First-principles data

Compound	Symmetry	System	expt.	Method	Remark	Result
LiCdPSe4	I-4	-	-	r2SCAN50	-	theoretical width of the largest electronic gap close to EF 5.283 eV; theoretical energy of the lowest unoccupied state relative to the highest occupied state 5.283 eV
ordered PbS0.2Se0.8	I4/m	-	-	rSCAN	-	orientationally averaged effective hole mass (harmonic average) 0.138 m_0
ordered Na0.5Li0.5O(11-20) slab	P63/mmc	6.6 Å thick	-	r2SCAN+D4	-	CBM depth below vacuum 1.45 eV
Y2GeMoO8	I-4	La replacing Y (site 2 of 2), doped with 25% lanthanum	-	r2SCAN50	-	theoretical width of the largest electronic gap close to EF 7.379 eV; theoretical energy of the lowest unoccupied state relative to the highest occupied state 7.379 eV
Sc7Rh2Se2(010) slab	Imm2	7.0 Å thick	-	HSE06	-	theoretical bandgap energy 0.00 eV
TaTi3Si2Ge2	Pmm2	neutral Ta on the Ge site (site 1 of 2), 32-atom cell, μi = μi(pure element)	-	vdW-DF-cx	doubtful: it includes the strain energy of another functional's geometry	formation energy E_f 1.05 eV
La3Pt2Si4	C2/m	-	-	PET-OMat-S (machine-learned potential)	-	heat of formation -1.04 eV per atom
NaSrLaBr6	P3	neutral La interstitial, 27-atom cell, from the pure elements	-	PBEsol	-	formation energy E_f 1.90 eV
CaPb2Br6	-	S replacing Br (next to 3 Pb) in a sheet, 1 of 18 replaced	-	PBEsol	-	total magnetization of the cell 1 μ_B; largest local magnetic moment (spin contribution) 0.324 μ_B
CdGePAs	Cc	-	-	r²SCAN	-	theoretical bandgap energy 0.63 eV
ordered Y2Ga0.5Sc0.5N3	C2/m	-	-	HSE06	-	density 5.785 g/cm3; mean nearest-neighbor separation 2.293 angstrom; a-axis length 5.849 angstrom; unit-cell parameter b 9.950 angstrom; length of lattice vector c 5.849 angstrom; angle β between the conventional lattice vectors a and c 110.8 °
Si5C7	Pmm2	neutral Si monovacancy (site 2 of 5), simulation box of 48 atoms	-	PBEsol	-	density of electronic states g(E) within roughly 0.4 eV on either side of the Fermi level 0.040 states/eV per atom
alpha-nickel(II) molybdate	-	-	ordered moment 1.45 μB (for Ni, 1.5 K, neutron powder diffraction)	PBEsol+SOC	-	largest local magnetic moment (spin contribution) 1.512 μ_B; largest absolute orbital contribution to an atom's magnetic moment 0.149 μ_B
Pd6Ge2As(10-10) slab	P-62m	5.9 Å thick	-	rev-vdW-DF2	-	density of electronic states g(E) within roughly 0.2 eV on either side of the Fermi level 0.465 states/eV per atom
Hf2ZrS2Se4	-	neutral Hf monovacancy in a sheet, 27-atom cell, μi = μi(pure element)	-	r²SCAN	doubtful: the cell, or its vacuum, may be too small for this result	formation energy E_f 8.29 eV
Rb4Zn2PbSn	Amm2	-	-	MACE-MPA-0 (machine-learned potential)	-	cell volume per atom 40.8 Å³/atom